Computed values

scheelite-type zirconium silicate, Ag at an interstitial site (Ag_i) / r2SCAN, against HSE06's band edges / donor energy level below the bottom of the conduction band 1.00 eV / acceptor ionisation energy (EA − EV) 5.21 eV / deepest defect level measured from the nearest band edge 1.90 eV
W7Ti2CsSi18N36 (P-6m2) / r²SCAN / mass density 4.90 g/cm3 / signed distance to the hull of all other phases (positive above) 33 meV per atom / cohesive energy Ec 6.17 eV atom⁻¹ / D(EF) 0.13 per eV per atom
silver tungsten oxide AgWO4 (P-1) / HSE / calculated bandgap energy 1.46 eV
Gd6WO12 (R-3), (0001) surface / r²SCAN / ionisation energy 5.83 eV
barium tin iridium oxide Ba3SnIr2O9 (P63/mmc) / r²SCAN / signed distance to the hull of all other phases (positive above) 26 meV per atom
zinc hafnium nitride ZnHfN2 (Pm), pH: 7 / a Pourbaix diagram (r2SCAN, with tabulated energies of ions and oxides) / ΔG_pbx (pH 7, 0 V) 1.23 eV atom⁻¹ / atomic fraction lost to dissolution or gas evolution at pH 7 and 0 V (excluding O and H) 75 % / volume of oxygen-bearing solid decomposition products relative to the original volume at 0 V and pH 7 0.7
TaMgYSrO6(01-1) slab (P-1) / r²SCAN / surface energy per unit area 1.42 J/m^2
La5Sn3Se (P63/mcm), (11-22) surface / DFT-LDA / surface energy per unit area 0.93 J/m^2
Sr2SnO4 (Pbam), (011) surface / r²SCAN / surface energy per unit area 0.97 J/m^2
NaMg2Zr2TaN6 (Fddd), (001) surface / r²SCAN / surface energy per unit area 1.24 J/m^2
Ga4As2O9 (Pbam) / r²SCAN / volume per atom 12.3 A^3/atom
HfNF (Pmmn), (001) surface / HSE06, as a correction to r2SCAN+rVV10 / HSE06 ionisation potential (IP) for the lowest-energy facet 5.99 eV / electron affinity χ calculated with HSE06 2.52 eV
HgSi2O4 (R-3m), (0001) surface / r²SCAN / surface energy per unit area 0.51 J/m^2
D022 tantalum trialuminide / r²SCAN / mean E_vac for a set of vacancies 1.68 eV
CdMgSiS4(121) slab (I-4) / r2SCAN+rVV10 / surface energy per unit area 0.57 J/m^2
Bi2C3N6(02-21) slab (R-3c) / r²SCAN (remark: perhaps lowered by a distortion) / surface energy per unit area 0.27 J/m^2
Cd7B2F8S6 (P-4) / HSE / calculated bandgap energy 2.44 eV
calcium iridium oxide CaIr2O6 (P-31m) / r²SCAN (remark: the magnetic order is undecided) / net magnetization 0.00 μ_B/atom
lithium hafnium nitride LiHf2N3 (P-3m1) / r²SCAN / bulk modulus B 148 GPa
lead gadolinium oxide Pb2Gd2O7 (Fd-3m), ion: Cu, by: interstitial, directions: 1 / r2SCAN (on a learned potential's structures, which DFT didn't relax again where its forces were small, with any size correction from that potential's own relaxations) / copper interstitial migration energy along the most favorable pathway 1.57 eV
L10 ZnPd (P4/mmm) / r²SCAN / G 61 GPa / E-modulus 162 GPa
Cs-Y-Au compound CsY6Au14 (P4/mmm) / r²SCAN / bulk modulus B 72 GPa
AlCuBPN4(112) slab (I-4) / r2SCAN+rVV10 (remark: may be polar) / surface energy per unit area 2.41 J/m^2
LiInF4 (Pbcn) / r2SCAN+rVV10 / formation energy from the elements -2.98 eV atom⁻¹